Zr2Pt2GaSb (I-42d, #122), uniaxial [110] strain of +1.6% by HSE06 → theoretical lowest direct band-gap energy E_dir 1.327 eV
Mg2SSe (R-3m) by mTASK → theoretical lowest direct band-gap energy E_dir 5.397 eV
ScCuSSe (P3m1, #156) by HSE03 → theoretical lowest direct band-gap energy E_dir 2.145 eV
RbPbIrH6 (P3m1), on the lattice of KPbIrH6 by HSE06 → theoretical lowest direct band-gap energy E_dir 3.245 eV
Rb2Cd2SSe2 (C2/m, #12) by RS-DDH → theoretical lowest direct band-gap energy E_dir 2.806 eV
K2PtSe2 (Immm, #71), +1.5% shear deformation between [100] and [010] by HSE06 → theoretical lowest direct band-gap energy E_dir 2.613 eV
Ga3AlPAs3 (Amm2, #38) by LDA → theoretical lowest direct band-gap energy E_dir 0.785 eV
Mg3CdS4 (P-43m, #215), uniaxial [001] strain of -2.25% by HSE06 → theoretical lowest direct band-gap energy E_dir 3.712 eV
LiHfRhPb (F-43m, #216) by MS2 → theoretical lowest direct band-gap energy E_dir 1.754 eV
Ba3BeN2O (P4/mmm, #123) by PBEsol → theoretical lowest direct band-gap energy E_dir 0.531 eV
tetragonal zircon bismuth vanadate by r2SCAN → theoretical lowest direct band-gap energy E_dir 2.870 eV
Tl2FBr (R-3m, #166), at the lattice parameters of Cs2FBr by evGW@r²SCAN → theoretical lowest direct band-gap energy E_dir 5.172 eV
hexagonal lithium peroxide by HSE06 → theoretical lowest direct band-gap energy E_dir 4.333 eV [experimental value: optical gap = 3.0 eV (powder, 295 K, UV/Vis diffuse reflectance)]
In4Al2AsSb5 (P3m1, #156) by r²SCAN+D3(BJ) (remark: doubtful: the gap is so narrow that the bands may be crossed or inverted) → theoretical lowest direct band-gap energy E_dir 0.045 eV
CdGePAs (I212121, #24) by HSE06 → theoretical lowest direct band-gap energy E_dir 1.085 eV
MgHg4Se5 (I-4) by HSE06 → theoretical lowest direct band-gap energy E_dir 0.553 eV, hole conductivity effective mass (directional harmonic mean) 0.137 m_e